Calculated properties

## Mg$_5$Au in R32, #155
LDA results
density of states N(E) averaged over approximately E$_F$ ± 0.4 eV: 0.349 states/eV per atom

## fluorite-type CoSi$_2$(111) surface, 6.2-Å-thick slab
PBEsol results
E$_{surf}$: 1.64 J m⁻²

## ScInN$_2$(11$\bar{2}$0) surface in R$\bar{3}$m, #166, 9.9-Å-thick slab
PBEsol results
theoretical minimum direct band gap: 0.384 eV

## SnPt$_2$Se$_6$ in R$\bar{3}$, #148
PBE results
remark: doubtful: it includes the strain energy of another functional's geometry
enthalpy of mixing ΔH$_{mix}$ from the P$\bar{3}$m1 end members PtSe$_2$ and SnSe$_2$: -19.07 meV per atom

## MgIn$_2$Se$_4$ in R$\bar{3}$m, #166, free-standing 2D crystal, 2L
HSEsol results
electron affinity: 4.66 eV

## RuIr in P-3m1, (0001) surface, 8.6 Å film
PBEsol results
average nearest-neighbour interatomic distance: 2.615 Å
film thickness measured between the outermost atomic centers: 6.312 Å
min. internuclear distance: 2.594 Å

## NiSi(100) surface in Pmmn, #59, 7.4-Å-thick slab
PET-OMat-S (machine-learned potential) results
E$_{surf}$: 1.62 J m⁻²

## MgPtO$_2$ in R$\bar{3}$m, #166, point defect V$_{Pt}$ (q = 0), 28-atom supercell, elemental reference states
PBEsol results
remark: doubtful: it includes the strain energy of another functional's geometry
formation energy: 4.14 eV

## InAlAsSb(11$\bar{2}$0) surface in R3m, #160, 4.3-Å-thick slab
PBEsol results
VBM depth below vacuum: 5.17 eV

## GeSi2N4 in R3m, C substituting for N (site 3 of 4), 1 in 16
MS2 results
theoretical max. energy gap near E$_F$: 1.854 eV
theoretical electronic gap between occupied and empty levels: 0.000 eV

## MoVS$_4$ in P$\bar{6}$m2, #187, point defect Vac$_{S}$ (q = 0) (next to 3 Mo), supercell of 24 atoms
LDA results
density of states N(E) averaged over approximately E$_F$ ± 0.4 eV: 0.481 states/eV per atom
M$_{tot}$ per cell: 0.004 μ_B
largest single-site spin moment (m$_{max}$): 0.001 μ_B

## NbVO$_5$(010) surface in Cm, #8, 9.3-Å-thick slab
LAK results
remark: doubtful: it includes the strain energy of another functional's geometry
E$_{surf}$: 0.75 J m⁻²

## TiSnSe$_4$ in P2/m, #10, free-standing 2D crystal, layer number N = 1
MACE-MPA-0 (machine-learned potential) results
remark: doubtful: it includes the strain energy of another functional's geometry
formation energy: -0.68 eV atom⁻¹

## WMo3 in P4/mmm, neutral H interstitial, 32-atom cell, W-rich
PBEsol results
formation energy: 0.55 eV

## GaAl$_2$B$_3$N$_6$ in Cm, #8, point defect V$_{B}$ (q = 0) (site 3 of 3), 36-atom supercell, elemental reference states
PBEsol results
formation energy: 5.87 eV

## CoPd(11$\bar{2}$0) surface in R$\bar{3}$m, #166, 7.9-Å-thick slab
PBEsol results
average nearest-neighbour interatomic distance: 2.477 Å
film thickness measured between the outermost atomic centers: 6.735 Å
min. internuclear distance: 2.356 Å

## WHfSe$_4$ in Cm, #8
r²SCAN+D3(BJ) results
theoretical VBM–CBM gap: 0.00 eV

## SrGaSnH in P3m1, #156, point defect Bi$_{Sn}$, 1 of 9 replaced
HSE06 results
remark: doubtful
M$_{tot}$ per cell: 1 μ_B

## Sr$_2$HfO$_4$(010) surface in Pbam, #55, 5.2-Å-thick slab
PBE results
E$_{surf}$: 1.12 J m⁻²

## HfNbC$_2$ in P$\bar{6}$m2, #187
PBE results
length of lattice vector a: 3.210 Å
unit cell dimension c: 5.313 Å
mass density: 10.35 g/cm^3
average nearest-neighbour interatomic distance: 2.265 Å
min. internuclear distance: 2.249 Å

## Sn$_2$S$_3$Se, point defect Se$_{S}$ (q = 0) (site 1 of 3) in a sheet, supercell of 36 atoms
PBE results
VBM depth below vacuum: 6.19 eV

## PbAs$_2$Se$_2$Te$_2$ in R$\bar{3}$m, #166, free-standing 2D crystal, layer number N = 1
rVV10 results
formation energy: -0.13 eV atom⁻¹

## BaLaCuBO$_5$ in P4bm, #100
PBEsol results
length of lattice vector a: 5.523 Å
unit cell dimension c: 7.514 Å
measured: a = 5.574, c = 7.505 Å (diffraction)

## VRu$_2$Fe in Fm$\bar{3}$m, #225, point defect Ta$_{V}$, doped with 12.5% tantalum
r2SCAN results
density of states N(E) averaged over approximately E$_F$ ± 0.4 eV: 0.516 states/eV per atom
spin polarization ratio near the Fermi energy: -18.16 %
M$_{tot}$ per cell: 37.33 μ_B
largest single-site spin moment (m$_{max}$): 3.313 μ_B

## 3R-GaSe
r²SCAN+D3(BJ) results
length of lattice vector a: 3.754 Å
unit cell dimension c: 24.09 Å
mass density: 5.038 g/cm^3
average nearest-neighbour interatomic distance: 2.443 Å
mean interlayer d-spacing: 8.030 Å
measured: a = 3.755, c = 23.91 Å (γ (3R)); GaSe (hexagonal, layered): density 5.03 g/cm³

## HfSeTe in P3m1
PBE+D3(BJ) results
volume: 26.4 A^3/atom

## Ni$_2$GeSi(100) surface in Pmn2$_1$, #31, 10.2-Å-thick slab
PET-OMat-S (machine-learned potential) results
E$_{surf}$: 1.52 J m⁻²

## PbFCl-type SrFCl
PBE results
ε(0): 10.0
measured: static permittivity 8.2 (in the basal plane)

## Bi$_4$Sb$_2$Te$_9$, point defect Ti$_{Sb}$ in a sheet, 1 of 4 replaced
r2SCAN results
remark: doubtful: it includes the strain energy of another functional's geometry
substitution energy E$_{sub}$: -1.41 eV

## TaC(110) surface in F$\bar{4}$3m, #216, 8.4-Å-thick slab
PW91 results
electron work function: 4.15 eV
measured: TaC (Fm-3m): work function 3.7 eV (in vacuum, approximate)

## Ba$_3$SrSn$_4$O$_{12}$ in Pmm2, #25
rigid-ion Morse (force field) results
remark: doubtful
isotropic shear modulus μ (Hill approximation): 91.88 GPa
Young's modulus (Voigt–Reuss–Hill average): 229.9 GPa
ω$_{max}$(Γ) of the simulation cell: 833.8 cm^-1
enthalpy of mixing ΔH$_{mix}$ from the Imma end members SrSnO$_3$ and BaSnO$_3$: 1.937 meV per atom
ν$_H$: 0.251
longitudinal sound velocity v$_l$ (polycrystalline): 6.301 km s⁻¹

## monoclinic Cu$_2$GeS$_3$(010) surface in Cc, #9, 11.3-Å-thick slab
B3LYP results
VBM depth below vacuum: 5.89 eV